DFT results

Q: What does hybrid DFT (HSE06) give for the (010) face of orthorhombic MoW2Nb (space group Immm) (d_slab = 4.5 Å)?
A: The calculated band gap is 0.00 eV.

Task: estimate the hybrid DFT (HSE06) result for the (100) face of monoclinic Cu5Mg (space group C2/m) (d_slab = 11.6 Å).
Answer: calculated band gap 0.00 eV

Task: estimate the DFT (r2SCAN) result for the (100) face of orthorhombic Co5Fe2Ge (space group Pbam) (d_slab = 7.3 Å).
Answer: calculated band gap 0.00 eV

Task: estimate the HISS result for the (010) face of monoclinic ordered Ga0.2Al0.8P0.2As0.8 (space group Cm) (d_slab = 6.0 Å).
Answer: calculated band gap 1.16 eV

Task: estimate the HISS result for the (11-20) face of rhombohedral TlOsO3 (space group R-3) (d_slab = 10.9 Å) (remark: doubtful: the gap is so narrow that the bands may be crossed or inverted).
Answer: calculated band gap 0.12 eV

Q: What does DFT-PBEsol give for the (001) face of monoclinic SnGa2CdO6 (space group C2/c) (d_slab = 8.3 Å)?
A: The calculated band gap is 0.78 eV.

Task: estimate the PBEsol+D3 result for the (11-20) surface of GaAlPAs (space group P3m1) (5.9 Å film).
Answer: calculated band gap 0.92 eV

Task: estimate the DFT-PBEsol result for the (010) face of monoclinic NbRhO4 (space group P2/c) (d_slab = 17.1 Å).
Answer: calculated band gap 0.52 eV

Q: What does hybrid DFT (HSE06) give for the (110) face of cubic AlFeRuTa (space group F-43m) (d_slab = 4.2 Å)?
A: The calculated band gap is 0.00 eV.

Experimentally, bulk BiSrO2Cl (Cmcm) has a band gap of 3.5 eV (powder).
Task: estimate the HSEsol result for the (010) face of monoclinic BiSrO2Cl (space group P2_1/m) (d_slab = 6.3 Å).
Answer: calculated band gap 4.36 eV

Task: estimate the DFT (r2SCAN) result for the (11-20) face of trigonal HfScN (space group P3m1) (d_slab = 4.8 Å).
Answer: calculated band gap 0.00 eV

Task: estimate the hybrid DFT (HSE06) result for the (10-10) surface of SrSiV2O8 (space group P-3) (13.8 Å film).
Answer: calculated band gap 4.55 eV

Task: estimate the HSEsol result for the (010) face of monoclinic LiP (space group P2_1/c) (d_slab = 4.9 Å).
Answer: calculated band gap 0.40 eV

Q: What does hybrid DFT (HSE06) give for the (10-10) surface of Eu2PBr (space group R-3m) (3.6 Å film)?
A: The calculated band gap is 0.00 eV.

Task: estimate the r²SCAN+rVV10 result for the (100) face of orthorhombic Nb8Ge (space group Fmmm) (d_slab = 9.2 Å).
Answer: calculated band gap 0.00 eV

Task: estimate the PBEsol0 result for cubic ZrCu3LiTe4 (space group P-43m).
Answer: calculated band gap 2.78 eV